formula; symmetry; case; functional; remark; theoretical VBM–CBM gap [eV]; experimental value
B1 lithium chloride; -; -; GW (G0W0 from PBEsol); -; 8.9; band gap = 9.4 eV (rock salt, mostly low-temperature values)
ordered PbSe0.6Te0.4; No. 12; -; PW91; -; 0.5; -
chromium thiophosphate; No. 12; 2D sheet, 1 layer; HSE03; doubtful: the run may have ended in a false, metastable or unconverged electronic or spin state; 1.9; bulk CrPS4 (C2/m): optical gap = 1.4 eV (optical absorption edge)
Ru2CoSn; No. 225; (110) facet, 6.5 Å film; PBEsol; -; 0.0; -
CaMn2Pb2; No. 139; -; PBE; not the ground state; 0.0; -
stannic oxide; No. 154; -; PBEsol; -; 1.8; SnO2 (phase not stated): band gap = 3.5 eV (approximate value, undoped n-type)
chalcopyrite silver indium telluride; -; (110) facet, 4.6 Å film; HSE06@PBE; -; 2.2; bulk AgInTe2 (I-42d): band gap = 1.04 eV
In2SSe2; Cm; sheet, 2 layers; HSE06@PBE; -; 1.4; -
InGa3As2Sb2; P3m1; (11-20) surface, 4.3 Å film; r2SCAN; -; 1.7; -
LiNi2Sn; No. 225; -; r2SCAN; -; 0.0; -
GdPt3; -; (111) film, about 9 Å thick, with Sc for the outermost Gd; r2SCAN; -; 0.0; -
PbFCl-type BaFI; -; (100) facet, 6.9 Å film; HSE06@PBE; -; 4.1; -
ordered Sn0.5Ge0.5Sb2S1.5Te2.5; No. 6; -; rev-vdW-DF2; -; 0.0; -
ordered Al0.625In0.125Ga0.25P0.75As0.25; No. 1; -; PBE0@PBE; -; 2.9; -
KSbO2; No. 15; (001) facet, 9.2 Å film; HSE06; -; 3.0; -
orthorhombic GeS; Pnma; sheet, 2 layers; GLLB-SC; -; 2.5; GeS (Pnma): band gap = 1.6 eV (nanostructure, 60 layers, absorption edge)